Crystal; Space group; System; Functional; Remark; Result; experiment
Ga4Al4Se7S; P3m1; -; rVV10; -; hole mass (harmonic mean over directions) 0.267 m_e; -
NaCl-type strontia; -; -; GW (G0W0@HSE06); -; calculated smallest direct gap 5.779 eV; smallest direct gap = 5.79 eV (NaCl type, single crystal, 2 K, direct gap at X point)
TiNiCo2; P4/mmm; -; DFT (PBEsol); -; orbital moment of the most magnetic element 0.049 μB; -
Hf2NiCu3AlGa; P3m1; at 5 gigapascals; r2SCAN meta-GGA; -; "lattice constant a 4.098 Å; lattice constant c 15.64 Å; density 10.26 g/cm³; mean distance to the nearest neighbour 2.491 Å; shortest distance from Hf to its first shell of neighbours 2.570 Å; longest distance from Hf to its first shell of neighbours 3.137 Å"; -
Ti6Si2BC; C2/m; -; DFT (PBEsol); -; density of states within about 0.2 eV of the Fermi level 0.653 states/eV per atom; -
Ca2ScNbO6; P4/mmm; -; HSE06 hybrid DFT; -; calculated band gap 2.6 eV; -
KLuTe2; R-3m; -; MACE-MPA-0 (machine-learned potential); without LO-TO splitting; top optical phonon 137 cm⁻¹; -
Sc2BiSbO6; R3; -; LAK; doubtful: it includes the strain energy of another functional's geometry; energy of formation -2.6 eV per atom; -
BaNi2Ga5; Immm; -; r2SCAN meta-GGA; -; volume 18 Å³ per atom; -
Cd2B2SiO7; P-42_1m; -; r2SCAN meta-GGA; -; volume 10 Å³ per atom; -
MnFe11Ir4; Pm-3m; -; OFR2; -; "density of states within about 0.4 eV of the Fermi level 0.813 states/eV per atom; spin polarisation near the Fermi level 14.09 %; largest spin moment on one atom 2.890 μB"; -
Mo3Ga4; Immm; -; PET-OMat-S (machine-learned potential); -; volume 15 Å³ per atom; -
Sr2FeCrSe6; Fm-3m; -; AM05; -; net moment 0.6 μB per atom; -
Ag2MgSiTe4; I-4; -; B3LYP; -; calculated smallest direct gap 2.079 eV; -
AgCu2BiSe4; I-42m; -; HSE06 hybrid DFT; without LO-TO splitting; top optical phonon 197 cm⁻¹; -
C10H14O4Pd; P-1; -; r²SCAN+rVV10; -; calculated band gap 2.4 eV; -
CaCdAl4Ge2; R-3m; -; PET-OMat-S (machine-learned potential); -; "shear modulus (Hill average) 18.23 GPa; Young's modulus (Hill average) 48.67 GPa; elastic constant C11 79.17 GPa; elastic constant C12 36.43 GPa; elastic constant C13 38.63 GPa; elastic constant C33 59.80 GPa"; -
Zr2ScRh3; Immm; on the lattice of Zr2TiRh3; BEEF-vdW; -; density of states within about 0.2 eV of the Fermi level 0.624 states/eV per atom; -
RhCu7; P-6m2; at 7.5 gigapascals; r2SCAN meta-GGA; -; "lattice constant a 4.007 Å; lattice constant c 7.165 Å; density 9.131 g/cm³; mean distance to the nearest neighbour 2.324 Å; shortest distance from Cu to its first shell of neighbours 2.313 Å; longest distance from Cu to its first shell of neighbours 2.619 Å"; -
FePd2Ni; P2/m; at 8 gigapascals; PET-OMat-S (machine-learned potential); -; volume 13 Å³ per atom; -
Cu2AgInTiSe4; P-42m; -; DFT (PBEsol); -; hole mass (harmonic mean over directions) 1.280 m_e; -
BaLaPd2P2; P-3m1; -; r2SCAN meta-GGA; -; volume 23 Å³ per atom; -
carbon oxysulfide (COS); R3m; at 4.5 gigapascals; HSE06+D3; -; "calculated smallest direct gap 5.667 eV; hole mass (harmonic mean over directions) 2.438 m_e"; -
NbSb; P2_13; -; PET-OMat-S (machine-learned potential); -; volume 20 Å³ per atom; -
scandium arsenide (ScAs); P6_3/mmc; -; DFT-LDA; doubtful: it includes the strain energy of another functional's geometry; energy of formation -1.3 eV per atom; ScAs (Fm-3m): formation enthalpy = -268 kJ/mol (298 K, thermochemical tables)
ThRhAs; F-43m; keeping the ThRhSb lattice; DFT (PBEsol); -; bulk modulus 85 GPa; -
B2 IrAl; Pm-3m; +1.5% biaxial strain in the (111) plane; optB88-vdW; -; volume 14 Å³ per atom; -
RuRhNi3Al5; P4mm; -; MS1; -; volume 12 Å³ per atom; -
BaMgSbH; P4/nmm; -; PBEsol+D3; -; "elastic constant C13 25.76 GPa; elastic constant C33 36.86 GPa; elastic constant C44 36.32 GPa; Poisson's ratio (Hill average) 0.207; longitudinal speed of sound in a polycrystal 3.818 km/s; transverse speed of sound in a polycrystal 2.321 km/s"; -
ScMn2Zn4; I4/mmm; -; DFT (PBEsol); "not the ground state; doubtful: two programs disagree under PBEsol"; volume 14 Å³ per atom; -
Fr3KBr4; Cmmm; +1.5% strain applied along the [010] axis; r2SCAN meta-GGA; -; "energy relative to the unstrained cell 0.808 meV/atom; uniaxial stress, positive in tension 0.399 GPa"; -
manganese distannide (MnSn2); I4/mcm; +1.6% strain applied along the [001] axis; v2-sregTM; -; "density of states within about 0.2 eV of the Fermi level 0.498 states/eV per atom; spin polarisation near the Fermi level -27.12 %; largest spin moment on one atom 2.407 μB"; unstrained MnSn2 (I4/mcm): ordered moment = 2.33 μB (for Mn, neutron diffraction)